First-principles data

ordered Sn0.5Ge0.5C2 (space group Cm, no. 8) by PBEsol → average volume per atom 11.9 A^3/atom
YSc2Au3 (space group P4/mmm) by r2SCAN → unit-cell parameter a 3.462 Å, length of lattice vector c 10.30 Å, ρ_calc 10.35 g/cm³, mean distance to the closest neighbouring atom 2.947 Å
TiCsSe2 (space group C2/c, no. 15), (100) plane strained biaxially by -3%, remaining dimensions unchanged by PBEsol+DMFT → long-time d-shell moment in the paramagnet (maximum over sites) 0.666 μ_B, max. d-shell μ_inst 1.564 μ_B, quasiparticle mass renormalization 2.106
GaNaP (space group C2/m, no. 12) by r2SCAN → heat of formation -0.50 eV atom⁻¹
zinc titanium nitride (space group I41/amd, no. 141) by TM → heat of formation -0.82 eV atom⁻¹
Ga8CoLa2 (space group P4/mmm, no. 123), +2% [100] uniaxial strain by PBEsol → DOS within ~0.4 eV of EF 0.415 states/eV per atom, energy relative to the unstrained structure 3.460 meV atom⁻¹, uniaxial stress (tension positive) 2.659 GPa
Ba2OHI (space group P-1), P-1 order with 43% unlike pairs by HSE06 (remark: doubtful: it includes the strain energy of another functional's geometry) → energy relative to the ordered C2/m structure -3.779 meV atom⁻¹
carbon (space group C2/m, no. 12), +1% [100] uniaxial strain by MEAM (force field) (remark: doubtful: it relaxed to a cell whose proportions differ from the given one's by over 8%) → average volume per atom 6.0 A^3/atom; vs observed: unstrained C (Fd-3m): volume 5.67 Å³/atom (323 K, diffraction)
Co4WTa5 (space group P4/mmm, no. 123) by WC → DOS within ~0.2 eV of EF 1.089 states/eV per atom
Zn4FeTi5 (space group P4/mmm, no. 123) by SevenNet-l3i5 (machine-learned potential) (remark: doubtful: it relaxed to a cell whose proportions differ from the given one's by over 8%) → wavenumber of the lowest-lying optical phonon at the Brillouin zone centre (negative if imaginary) -65.84 1/cm
In2Sc6N (space group Fm-3m, no. 225) by rSCAN → DOS within ~0.2 eV of EF 0.984 states/eV per atom
Ga2In2Sb3As (space group R3m, no. 160) by LDA (remark: doubtful: it includes the strain energy of another functional's geometry) → heat of formation -0.07 eV atom⁻¹